DFT results

As measured, LiMgPdSn (F-43m) has a volume of 16.54 Å³/atom (diffraction). Within PBE, LiMgPdSn (F-43m) is found to have a V/N of 17 Å³/atom.
Within PBE+U, Gd3Nd2Sb3 (P63/mcm) (remark: 4f levels left out) is found to have a computed E_CBM − E_VBM over the mesh k-points only (may exceed the true E_g, taken as 0 if below 0.1 eV) of 0.00 eV.
A sheet of PbCdBr4 was studied in WC, where its conduction band minimum below the vacuum level equals 3.7 eV.
Ga2SeS (P3m1) (-4.5% biaxial strain in the (0001) plane) was studied in PBE+D3(BJ), where its computed E_g equals 1.5 eV.
ZrCuHg2 (F-43m) (under biaxial strain of +1% in the (001) plane) was studied in PBEsol, where its computed E_g equals 0.0 eV.
Within PET-OMat-S (machine-learned potential), Hf2WTaO8 (Cmmm) is found to have a shear modulus (VRH average) of 87.82 GPa, a modulus of elasticity (Hill average) of 231.6 GPa, a ν (Hill average) of 0.319, a polycrystalline longitudinal elastic wave velocity v_l of 5.963 km s⁻¹, a transverse acoustic velocity v_T in polycrystalline form of 3.076 km s⁻¹ and a θ_D^el of 439.9 K.
ScH2F (P4/mmm) was studied in PBE, where its V/N equals 15 Å³/atom.
Within PBE, ScIn2AlN4 (P4mm) (+0.8% uniaxial deformation along [110]) is found to have a unit-cell edge length a of 3.226 Å, a unit-cell parameter c of 9.029 Å, a ρ of 6.320 g/cc, an average nearest-neighbor distance of 2.126 Å, a shortest bond length from Sc to its first coordination sphere of 2.061 Å and a distance from scandium to the furthest atom in its first coordination sphere of 2.397 Å.